Calculated properties

When CrZn6Ga6 [C2/m, no. 12] is calculated with DFT (PBEsol) (remark: doubtful: it includes the strain energy of another functional's geometry), the energy of formation is 0.05 eV/atom.

We ran mBJ on Ca3SiO [Imma, no. 74] and found that its theoretical band gap is 0.49 eV. In the lab, Ca3SiO (Imma) shows a band gap of 0.87 eV (powder, diffuse reflectance).

When ZrSiSe [P4/nmm, no. 129] is calculated with DFT (PBEsol) (remark: without LO-TO splitting), the top optical phonon is 343 cm-1.

We ran BEEF-vdW on TiNi4Ga3 [I4/mmm, no. 139] and found that its density of states within about 0.2 eV of the Fermi level is 0.398 states/eV per atom.

When Mg3Pb4S3Se4 [R3m, no. 160] is calculated with DFT (PBEsol), the lattice constant a is 4.024 Å, the lattice constant c is 70.81 Å, the density is 6.592 g/cm³ and the mean distance to the nearest neighbour is 2.824 Å.

When PdNi4Cu4In3 [P3m1, no. 156] (at 6 GPa) is calculated with AM05, the theoretical band gap is 0.00 eV.

When HfVCSi [R3m, no. 160] is calculated with SevenNet-l3i5 (machine-learned potential), the energy of formation is -0.68 eV/atom.

When AgAlS2 [Pna21] is calculated with r2SCAN+SOC, the mean electron mass is 0.24 m_e.

We ran DFT (PBEsol) on Ga2SiSe [Aem2, no. 39] and found that its bulk modulus is 62 GPa.

When MoAu5 [P-62m, no. 189] is calculated with EAM (force field), the elastic constant C44 is 21.59 GPa, the Poisson's ratio (Hill average) is 0.416, the longitudinal speed of sound in a polycrystal is 3.346 km/s, the transverse speed of sound in a polycrystal is 1.270 km/s and the elastic Debye temperature is 166.2 K.

We ran rVV10 on HfTiV2Se2Te6 [P1] and found that its energy of formation is -0.55 eV/atom.

When NaPb2GaO4 [I-42m, no. 121] is calculated with DFT (PBEsol), the energy of formation is -1.38 eV/atom.

We ran DFT (LDA) on PbSnO3 [I4/mcm] (-1.5% biaxial strain in the (001) plane) and found that its theoretical band gap is 1.75 eV. As measured, unstrained PbSnO3 (Fd-3m) has a band gap of 2.8 eV (powder, UV-vis diffuse reflectance).

We ran BEEF-vdW on PtV2SnS8 [P2/m, no. 10] (remark: doubtful: it relaxed to a cell whose proportions differ from the given one's by over 8%) and found that its energy of formation is -0.55 eV/atom.

When Ga3Al2P4Sb [R3m] (-1.5% biaxial strain in the (11-20) plane) is calculated with DFT (r2SCAN), the volume is 21.4 Å³/atom.

We ran HSE06+D3 on N [Immm, no. 71] (at 1.5 GPa) and found that its mean electron mass is 1.68 m_e.

When Ca2Pt2Al [Immm] (+1.5% uniaxial strain along [001]) is calculated with DFT (PBEsol), the volume is 21.1 Å³/atom.

When HgZn3SSe3 [Cm] (+2.4% biaxial strain in the (001) plane) is calculated with PET-OMat-S (machine-learned potential), the energy relative to the unstrained cell is 6.819 meV/atom and the mean in-plane stress, positive in tension is 1.842 GPa.

We ran DFT (PBEsol) on BaNi2Si [R3m, no. 160] and found that its energy of formation is -0.38 eV/atom.

We ran DFT (LDA) on V7Cu [I4/mmm, no. 139] and found that its density of states within about 0.2 eV of the Fermi level is 1.205 states/eV per atom.

We ran MACE-MPA-0+D3(BJ) (machine-learned potential) on MgGeO3 [P21/m, no. 11] (uniaxial strain ∥ [010]: -1.5%) and found that its energy relative to the unstrained cell is 2.214 meV/atom and its uniaxial stress, positive in tension is -3.872 GPa.

When In2Al3As4Sb [Imm2, no. 44] is calculated with DFT (r2SCAN) (remark: doubtful), the hole mass (harmonic mean over directions) is 0.378 m_e.

We ran PET-OMat-S (machine-learned potential) on Fe2Ni5Pd5 [Pmm2] (Pmm2 order with 67% unlike pairs) (remark: without LO-TO splitting) and found that its top optical phonon is 253 cm-1.

We ran HSE06+D3(BJ) on ZrSe3 [Cmcm, no. 63] and found that its theoretical smallest direct gap is 1.283 eV.

When Mn2Fe3Sn3 [Pmmm] is calculated with DFT (r2SCAN), the net moment is 1.86 μB/atom.

We ran HSE06@PBE on Ca2BiTaO6 [C2/m] and found that its theoretical smallest direct gap is 3.728 eV.

We ran PBEsol+DMFT on RuNi3Pt2 [P3m1, no. 156] and found that its theoretical band gap is 0.00 eV.

We ran PBEsol+DMFT on FeIr2Zn [P4/mmm, no. 123] (ε_biax = +3% in the (001) plane) and found that its theoretical band gap is 0.00 eV.

When HfTaAg [P4/nmm, no. 129] is calculated with hybrid DFT (HSE06) (remark: without LO-TO splitting), the top optical phonon is 174 cm-1.

When MnFeCo20Pt2 [Amm2, no. 38] is calculated with SevenNet-0 (machine-learned potential), the volume is 11.4 Å³/atom.

When Mo4VN4 [I4/m, no. 87] is calculated with r2SCAN+SOC, the energy of formation is -0.48 eV/atom.

We ran hybrid DFT (HSE06) on NiSn2 [I4/mcm, no. 140] and found that its theoretical band gap is 0.00 eV.